First-principles data

Zr2TiPd2Ni2As4 (Pm), +3% biaxial strain in the (001) plane by HSE06 → calculated band gap 0.00 eV
double perovskite Ba2ZnWO6 by RS-DDH → calculated band gap 4.80 eV
tetragonal GdCoPb5 (P4/mmm), on the lattice of GdCoIn5 by HSE06 → calculated band gap 0.00 eV
Al4B2P5Sb (P3m1) by HSE06 → calculated band gap 0.00 eV
orthorhombic HfZrZnCuSn4 (Pmm2) by PBEsol → calculated band gap 0.00 eV
orthorhombic La3Ni2Ge2 (Immm) by HSE06 → calculated band gap 0.00 eV
hexagonal Nb2VMn3 (P63/mmc), spins parallel by HSE06 → calculated band gap 0.00 eV
rhombohedral MgHg3S2Se2 (R3m), +2% biaxial strain in the (0001) plane by HSE06 → calculated band gap 0.47 eV
hexagonal Mg4IrPtAl2 (P-6m2), -1% biaxial strain in the (0001) plane by SCAN+rVV10 → calculated band gap 0.00 eV
tetragonal SrCu2O2 (I41/amd) by r2SCAN → calculated band gap 2.13 eV; vs experiment: band gap = 3.3 eV (tetragonal, direct)
trigonal BaW2O6 (P-31m) by WC → calculated band gap 0.00 eV
monoclinic C8H2Cl4O4 (C2/m) by evGW0@r²SCAN → calculated band gap 6.40 eV
Ru5Al6 (Immm) by BEEF-vdW → calculated band gap 0.00 eV
Al2W3O12 (Pbcn) by r2SCAN → calculated band gap 5.03 eV
monoclinic Ga2SnGeO7 (Cm), on the lattice of In2SnGeO7 by HSE06 → calculated band gap 2.75 eV
TaRh3Co3Al (Amm2), +0.75% shear strain between [001] and [010] by TM → calculated band gap 0.00 eV
tetragonal Ag8Zr (I4/mmm) by HSE06 → calculated band gap 0.00 eV
orthorhombic LuAlTa2N4O2 (Fmm2) by LC-ωPBE → calculated band gap 5.10 eV
trigonal Ga8TeSe4S3 (P3m1), -2.4% biaxial strain in the (0001) plane by HSE06+D3 → calculated band gap 0.79 eV
triclinic C4H12Br6O4Ta2 (P-1) by HSE06+D3(BJ) → calculated band gap 3.61 eV
rhombohedral Cs3InF4 (R3m) by PBE0 → calculated band gap 4.81 eV
AlB2-type TiB2 (P6/mmm), +2.4% uniaxial strain along [11-20] by BLYP → calculated band gap 0.00 eV; vs experiment: unstrained TiB2 (P6/mmm): band gap = 0 eV (a metal, no gap)
YRuPO (P4/nmm), +1% biaxial strain in the (001) plane by HSE06 → calculated band gap 0.00 eV
Ba3Mg2Cu2As4 (P-3m1), +2% uniaxial strain along [11-20], other dimensions held by HSE06 → calculated band gap 0.92 eV
trigonal W2Zr2Se3Te5 (P3m1) by rVV10 → calculated band gap 0.00 eV
tetragonal Ta2In3 (P4/m) by HSE06 → calculated band gap 0.00 eV
cubic ZrRuCoGa (F-43m) by HISS (remark: doubtful) → calculated band gap 0.60 eV
B2 FeAl, +2% uniaxial strain along [110], other dimensions held by HSE06 → calculated band gap 0.00 eV; vs experiment: unstrained FeAl (Pm-3m): band gap = 0 eV (metallic, no gap)
LT-TiPtGe, +0.75% uniaxial strain along [110] by DD-RSH-CAM → calculated band gap 1.38 eV
PtHg5 (P-62m) by rev-vdW-DF2 → calculated band gap 0.00 eV
monoclinic Ag4InGaB2S8 (C2) by HSE03 → calculated band gap 2.26 eV
rhombohedral Ti2MnCoSb2 (R3m) by BEEF-vdW → calculated band gap 0.00 eV